Computed values

compound	space group	system	functional	remark	result	experimental value
C14H8Se2	P2_1/c	at 3 GPa	rVV10	-	atomic volume 10.0 Å³/atom	C14H8Se2 (P21/c) at ambient pressure: volume 12.07 Å³/atom (298 K, diffraction)
Sn4SiC3	P-6m2	-	r²SCAN+rVV10	doubtful	density of states N(E) averaged over approximately EF ± 0.2 eV 0.333 states/eV per atom	-
YPdSn2	P4/nmm	-	r²SCAN	without LO-TO splitting	highest Γ-point phonon frequency 184 1/cm	-
As2Te5	C2/m	+2% biaxial strain in the (100) plane	rev-vdW-DF2	-	atomic volume 31.3 Å³/atom	-
Sn2Ge3Se2Te3	R-3m	-	PBEsol	-	density of states N(E) averaged over approximately EF ± 0.2 eV 0.040 states/eV per atom	-
molybdenum diselenide	P2_1/m	-2.4% biaxial strain in the (001) plane	r²SCAN+D3(BJ)	-	d_max from Se to its first coordination shell 2.608 Å; strain component in the direction normal to (001) 2.528 %	-
Ni2AuTe6 (nickel gold telluride)	P-31m	-	HSE06	-	lowest optical phonon frequency at Γ (imaginary shown as negative) -41.98 1/cm	-
SrBiFeNbO6	R3	-1.5% biaxial strain in the (0001) plane	PBEsol+DMFT	-	largest local d moment surviving at long times in the paramagnet 3.815 Bohr magnetons; largest instantaneous d-shell moment m_inst 3.843 Bohr magnetons	-